Calculations on TiAsCl [P3m1] (+1% isotropic strain within the (0001) plane) with optB88-vdW yield a mean atomic volume of 22.2 Å³/atom. With GGA-PBEsol, we obtain for Sr3Sc3In2C2 [P-4m2] a mean atomic volume of 23.7 Å³/atom. Calculations on B2 VRu [Pm-3m] (+2% biaxial strain in the (001) plane) with GGA-PBE yield a frequency of the lowest Γ-point optical mode (negative values denote imaginary frequencies) of 65.86 1/cm. With PET-MAD-S 1.6 (machine-learned potential), we obtain for Sn2Sb2Te5 [R3m] (remark: doubtful: it includes the strain energy of another functional's geometry) a ΔH_f of -0.19 eV atom⁻¹. With GGA-PBE, we obtain for zinc-blende Si0.5Ge0.5 a mean atomic volume of 21.9 Å³/atom. Calculations on Ir3Ag2Cu [P3m1] with GGA-PBE yield a mass per unit volume of 15.63 g/cm³, a ⟨d_NN⟩ of 2.715 Å, a length of lattice vector a of 2.756 Å, a lattice constant c of 27.66 Å and a ⟨d_NN⟩ (Ir site, 12-fold coordination) of 2.771 Å. Calculations on In3Al2As4Sb [Cm] with GGA-PBEsol yield a ΔH_f of -0.23 eV atom⁻¹. Calculations on FePt2Ni5 [P4/mmm] (+0.75% isotropic strain within the (001) plane) with GGA-PBEsol yield a net spin moment of 0.84 Bohr magnetons per atom. Calculations on ordered ZnS0.2Te0.8 [R3m] with GGA-PBE yield a calculated band gap E_g of 0.49 eV. With GFN1-xTB (tight binding), we obtain for ordered Sn0.2Si0.8C [P3m1] (+0.75% isotropic strain within the (0001) plane) a mean atomic volume of 11.8 Å³/atom. Calculations on CaZn2 [P6/mmm] (-2% isotropic strain within the (0001) plane) with r²SCAN yield a DOS within ~0.2 eV of E_F of 0.622 states/eV per atom, an avg. Fermi velocity v_F of 6.901 10⁵ m/s and an average in-plane normal stress (+ tensile, − compressive) of -1.520 GPa. Calculations on vacancy-ordered double perovskite cesium tin(IV) chloride (under 2 GPa pressure) with SCAN yield a mean atomic volume of 28.1 Å³/atom. Experiment gives Cs2SnCl6 (Fm-3m) at ambient pressure a volume of 30.97 Å³/atom (diffraction). Calculations on In4AlP2Sb3 [R3m] with PET-MAD-S 1.6 (machine-learned potential) yield a B_0 of 51 GPa. Calculations on CoPtNi [P3m1] with GGA-PBE (remark: doubtful: it includes the strain energy of another functional's geometry) yield a ΔH_f of 0.02 eV atom⁻¹. Calculations on MnPt2CoB2 [Cm] (+3.6% isotropic strain within the (001) plane) with GGA-PBEsol yield a net spin moment of 0.68 Bohr magnetons per atom. With GGA-PBEsol, we obtain for CoCu [Pmm2] (+1.5% biaxial strain in the (001) plane) a mean atomic volume of 11.1 Å³/atom. With GGA-PBEsol, we obtain for 2H-SiC [P63mc] (started as wurtzite) an energy per atom referenced to the R3m structure of 3.21 meV/atom. With PET-OMat-S (machine-learned potential), we obtain for indium(III) antimonide (InSb) [Immm] a ΔH_f of 0.00 eV atom⁻¹. In the lab, InSb (F-43m) shows a formation enthalpy of -30.5 kJ/mol. Calculations on KLi4VO5 [P-1] with PBE+U yield a calculated gap between occupied and unoccupied bands at the sampled k-points (may overestimate the band gap, reported as 0 below 0.1 eV) of 2.27 eV. With PET-OMat-S (machine-learned potential), we obtain for RhCu2Al6 [C2/m] (ε_[100] = -1%, uniaxial) a mean atomic volume of 16.5 Å³/atom. Calculations on a nanosheet of CoPd5Br2 with GGA-PBEsol yield a length of lattice vector a of 3.872 Å, a ⟨d_NN⟩ of 2.643 Å and a thickness between the outermost atoms of 7.236 Å. With r²SCAN, we obtain for MnFe2CoB2 [Cmm2] a net spin moment of 1.45 Bohr magnetons per atom. Calculations on ZnTe [F-43m] with PBE+D3 yield a mean atomic volume of 29.6 Å³/atom. As measured, it has a volume of 28.22 Å³/atom (diffraction). Calculations on CoPt3Si8 [Pmmm] with RPBE yield a DOS within ~0.4 eV of E_F of 0.183 states/eV per atom. Calculations on FePtNi [P3m1] (using the FeCoNi cell parameters) with GGA-PBE yield a net spin moment of 1.10 Bohr magnetons per atom. Calculations on Ba4VRuO8 [P4/mmm] with PBE+U yield a net spin moment of 0.00 Bohr magnetons per atom. Calculations on Mg3ZnS3Se [Pmm2] (-3% isotropic strain within the (001) plane) with GLLB-SC yield a CBM effective mass of 0.27 mₑ. Calculations on HfZrO4 [I-4m2] with SevenNet-0+D3(BJ) (machine-learned potential) yield a B_0 of 177 GPa. With GGA-PBEsol, we obtain for Mo2SSe2Te [P3m1] (+1.6% isotropic strain within the (0001) plane) a calculated smallest direct gap of 0.664 eV. Calculations on In3PSb2 [Imm2] with GGA-PBE yield a calculated band gap E_g of 0.00 eV. Calculations on NiRu [R-3m] (using the NiCu cell parameters) with GGA-PBE (remark: doubtful) yield a net spin moment of 0.00 Bohr magnetons per atom. Calculations on V2GeO4F2 [Pnma] (+1% biaxial strain in the (100) plane) with HSE yield a net spin moment of 0.44 Bohr magnetons per atom.